DFT results

| Compound | Symmetry | System | Theory | Remark | Volume [Å³/atom] | measured |
|---|---|---|---|---|---|---|
| rhombohedral AsGaSe2Te | R3m | - | PBE+D3(BJ) | - | 24 | - |
| monoclinic ordered MoS1.75Se0.25 | Cm | ε_biax = -1.6% in the (100) plane | PBE+D3(BJ) | - | 17 | - |
| hydrogen bromide phase III | - | - | DFT-LDA | - | 18 | volume 23.36 Å³/atom (diffraction) |
| rhombohedral Li2NiCo3O8 | R3m | at p = 1.5 GPa | MACE-MPA-0 (machine-learned potential) | - | 9 | - |
| cubic PtMn3 | Pm-3m | - | PET-OMat-S (machine-learned potential) | not the ground state | 13 | volume 14.08 Å³/atom (diffraction) |
| tetragonal Cs2SrV4O12 | P4/mmm | at p = 1.5 GPa | MACE-MPA-0 (machine-learned potential) | - | 19 | Cs2SrV4O12 (P4/mmm) at ambient pressure: volume 18.40 Å³/atom (diffraction) |
| Gd2Mo2O7 | Fd-3m | +1% uniaxial strain along [001] | DFT (PBEsol) | - | 12 | - |
| hexagonal ZnY6Ag | P-6m2 | - | RPBE | - | 28 | - |
| Hf5ZrN6 | P-6m2 | -3.6% biaxial strain in the (11-20) plane | DFT (PBE) | - | 11 | - |
| In4GaAs3Sb2 | Cm | +1.6% biaxial strain in the (010) plane | PET-OMAD-S+D3(BJ) (machine-learned potential) | - | 29 | - |
| YSc2InN4 | R3m | +1.5% biaxial strain in the (0001) plane | DFT (PBE) | - | 13 | - |
| monoclinic CSi9 | Cm | uniaxial [001] strain of -2.4% | SevenNet-0 (machine-learned potential) | - | 18 | - |
| cubic Mn3AlC | Pm-3m | - | DFT (PBEsol) | - | 11 | - |
| VMnSi3 | Cmcm | - | DFT (PBE) | - | 14 | - |
| rock salt palladium hydride | - | ε_biax = +0.8% in the (001) plane | DFT (PBEsol) | - | 8 | unstrained PdH (Fm-3m): volume 8.52 Å³/atom (diffraction) |
| tetragonal sodium antimonite (NaSbO2) | P4mm | - | DFT (PBEsol) | doubtful | 15 | - |